First-principles data

In the lab, unstrained Ni (Fm-3m) shows an ordered moment of 0.62 μB (for Ni, neutron scattering).
Q: What does SCAN give for Ni (Fm-3m) (+1.6% uniaxial strain along [001], other dimensions held)?
A: The electronic density of states near the Fermi level (within about 0.2 eV) is 1.201 states/eV per atom, the average v_F is 3.585 10⁵ m/s, the spin polarisation near the Fermi level is -76.44 %, the highest spin magnetic moment among all atomic sites is 0.772 μ_B, the total energy per atom referenced to zero strain is 1.279 meV/atom and the uniaxial tensile stress (negative in compression) is 4.977 GPa.

Q: What does GGA-PBEsol give for LiHgB₂ (P-6m2) (at 6 GPa)?
A: The electronic density of states near the Fermi level (within about 0.2 eV) is 0.300 states/eV per atom and the average v_F is 6.097 10⁵ m/s.

Q: What does GGA-PBEsol give for Hf₃Zr₂N₅ (R-3m) ((0001) in-plane biaxial strain of -2.25%, no out-of-plane cell relaxation)?
A: The electronic density of states near the Fermi level (within about 0.2 eV) is 0.299 states/eV per atom and the average in-plane stress (σ_xx + σ_yy)/2 (tensile > 0) is -16.25 GPa.

Task: estimate the BLYP result for BaAl₄ (I4/mmm) (uniaxial [001] strain of -0.75%).
Answer: electronic density of states near the Fermi level (within about 0.2 eV) 0.295 states/eV per atom, total energy per atom referenced to zero strain 0.361 meV/atom and uniaxial tensile stress (negative in compression) -0.589 GPa

Task: estimate the r²SCAN result for rock-salt YBi (Fm-3m).
Answer: electronic density of states near the Fermi level (within about 0.2 eV) 0.116 states/eV per atom

Measurements on Ag (fcc, Fm-3m) find a shear modulus of 28 GPa and a Young's modulus of 82.7 GPa.
Q: What does GGA-PBEsol give for 4H-Ag (P63/mmc)?
A: The electronic density of states near the Fermi level (within about 0.2 eV) is 0.272 states/eV per atom, the average v_F is 13.61 10⁵ m/s, the modulus of rigidity (Hill average) is 35.15 GPa, the Hill-averaged Young's modulus is 95.93 GPa, the C11 is 168.1 GPa and the C12 is 102.9 GPa.

Q: What does TPSS give for YFeO3 (P63/mmc) (spins ferromagnetic)?
A: The electronic density of states near the Fermi level (within about 0.2 eV) is 0.473 states/eV per atom, the spin polarisation near the Fermi level is 30.12 % and the highest spin magnetic moment among all atomic sites is 3.806 μ_B.

Task: estimate the SCAN result for TaReSe3Te (P3m1) (at 1.5 GPa).
Answer: electronic density of states near the Fermi level (within about 0.2 eV) 0.532 states/eV per atom and spin polarisation near the Fermi level -2.18 %

Task: estimate the GGA-PBEsol result for rock-salt HfC (Fm-3m) (+2% biaxial strain in the (001) plane).
Answer: electronic density of states near the Fermi level (within about 0.2 eV) 0.143 states/eV per atom, total energy per atom referenced to zero strain 17.04 meV/atom and average in-plane stress (σ_xx + σ_yy)/2 (tensile > 0) 10.89 GPa

Q: What does GGA-PBEsol give for MoFeNi (P3m1)?
A: The electronic density of states near the Fermi level (within about 0.2 eV) is 1.186 states/eV per atom, the average v_F is 3.061 10⁵ m/s, the highest spin magnetic moment among all atomic sites is 2.269 μ_B, the ħω_p (directional average) is 6.105 eV, the basal-plane Drude plasma energy ħω_p is 6.907 eV and the Drude plasma frequency for light polarized along c is 4.049 eV.

Task: estimate the LAK result for Hf₅C₂N₃ (R-3m) ((0001) in-plane biaxial strain of +1.2%).
Answer: electronic density of states near the Fermi level (within about 0.2 eV) 0.213 states/eV per atom

Task: estimate the MS2 result for SnPb4CGe4 (R3m).
Answer: electronic density of states near the Fermi level (within about 0.2 eV) 0.204 states/eV per atom